Crystal & Space group & Case & Functional & Remark & Result & lab value \\
\hline
Zn2CdMgO4 & I-4m2 & - & r²SCAN & doubtful & hole eff. mass (directional harmonic avg.) 0.692 mₑ & - \\
RhLaH6 & R-3m & - & r2SCAN+rVV10 & - & hole eff. mass (directional harmonic avg.) 0.420 mₑ & - \\
BAsH5Br & Cmc2_1 & - & r2SCAN+rVV10 & doubtful & hole eff. mass (directional harmonic avg.) 3.183 mₑ & - \\
PbZrMg2O6 & R3 & (0001) biaxial strain, ε = +1% & GGA-PBEsol & doubtful & hole eff. mass (directional harmonic avg.) 2.225 mₑ & - \\
Sn2ZnSSe2 & Cmc21 & - & r²SCAN & - & hole eff. mass (directional harmonic avg.) 0.731 mₑ & - \\
Al2MgGeO6 & P-3m1 & -2.4% biaxial (0001) strain at constant perpendicular cell length & rev-vdW-DF2 & doubtful: the gap is so narrow that the bands may be inverted & hole eff. mass (directional harmonic avg.) 1.122 mₑ & - \\
Mo2Ag2O7 & P-1 & (100) biaxial strain, ε = +2% & r2SCAN+rVV10 & doubtful & hole eff. mass (directional harmonic avg.) 2.028 mₑ & - \\
HgZnSSe & P63mc & - & vdW-DF-C09 & - & hole eff. mass (directional harmonic avg.) 0.107 mₑ & - \\
Ga7InSe5S3 & P3m1 & - & r2SCAN+D3(BJ) & - & hole eff. mass (directional harmonic avg.) 0.400 mₑ & - \\
wurtzite ZnSe & P6_3mc & uniaxially strained by +3% along [11-20] & SOGGA11 & - & hole eff. mass (directional harmonic avg.) 0.310 mₑ; strain energy per atom 3.911 meV atom⁻¹; uniaxial stress (tension positive) 1.900 GPa & unstrained ZnSe (zincblende, F-43m): hole mass 0.6 m_e (300 K) \\
C14H14PtO16 & P-1 & - & vdW-DF & doubtful & hole eff. mass (directional harmonic avg.) 6.401 mₑ & - \\
HfPbN2 & P4/nmm & - & LDA & - & hole eff. mass (directional harmonic avg.) 0.251 mₑ & - \\
SnSiO4 & P312 & - & r²SCAN & - & hole eff. mass (directional harmonic avg.) 1.580 mₑ & - \\
BaTeF6 & C2/m & - & GGA-PBEsol & doubtful & hole eff. mass (directional harmonic avg.) 0.938 mₑ & - \\
chalcopyrite GaCuTe2 & I-42d & - & optB88-vdW & - & hole eff. mass (directional harmonic avg.) 0.112 mₑ & GaCuTe2 (I-42d): hole mass 0.65 m_e (powder, doped, 300 K, density-of-states mass from measured Seebeck and Hall data) \\
Al2MgSe4 & R-3m & - & rev-vdW-DF2 & - & hole eff. mass (directional harmonic avg.) 0.705 mₑ & - \\